First-principles data

YSc2Pd3 (P4/mmm) | HSE06 | calculated band gap 0.0 eV
B4PAsSb2 (R3m) | PBEsol+D3 | calculated band gap 0.5 eV
MnFeS3(010) surface (P21/m), slab thickness = 9.7 Å | HSE06 | calculated band gap 0.0 eV
TiCoCu2 (Fmmm) | r2SCAN | calculated band gap 0.0 eV
AgAlO2 (I-42d) | M06-HF | calculated band gap 10.1 eV; vs lab value: AgAlO2 (Pna21): band gap = 2.8 eV (powder)
SiTe (Cmc21), freestanding sheet, 2-layer slab | LDA | calculated band gap 0.5 eV; vs lab value: bulk SiTe (amorphous): optical gap = 1.24 eV (mobility edge to mobility edge transition, pump-probe reflectivity)
CaIn3Bi2 (C2/c), (001) surface, 13.2 Å film | HISS | calculated band gap 0.0 eV
Nb2WGe2 (P4/mbm) | HSE06 | calculated band gap 0.0 eV
PdNi2B(001) surface (Cmcm), slab thickness = 6.6 Å | HSE06 | calculated band gap 0.0 eV
HgZnO2 (I-42d) | HSE06 | calculated band gap 0.3 eV
Ti4PdCu (P2/m) | OFR2 | calculated band gap 0.0 eV
Fe2Ga3 (P-3m1) | optB86b-vdW | calculated band gap 0.0 eV
AgInTiS3(010) surface (Cmcm), slab thickness = 7.6 Å | LDA | calculated band gap 0.0 eV
BeSe2 (Pa-3) | HSE06 | calculated band gap 1.7 eV
Mg3Ga, (111) slab, roughly 12 Å in thickness, outermost Ga sites occupied by Sn | HSE06 | calculated band gap 0.0 eV
NbTi2SnS8 (C2), freestanding sheet, 1L | HSE06+D3(BJ) | calculated band gap 0.0 eV
Ni3Ge, (100) film, about 9 Å thick, with Pd for the outermost Ni | PBEsol | calculated band gap 0.0 eV
PbVAsO6 (P312) | HISS+SOC | calculated band gap 2.0 eV
TaCo (Cmcm), (110) surface, 8.5 Å film | PBEsol | calculated band gap 0.0 eV
Co4ZrNbGe4 (Cmmm) | WC | calculated band gap 0.0 eV
SrGaTaO5 (C2/c) | HSE06 | calculated band gap 5.2 eV
AgCu5 (Amm2), (010) surface, 5.3 Å film | HSE06 | calculated band gap 0.0 eV
SnAs (I4mm), (100) surface, 5.9 Å film | PBEsol | calculated band gap 0.0 eV
CrRu2 (C2/m) | HSEsol | calculated band gap 0.0 eV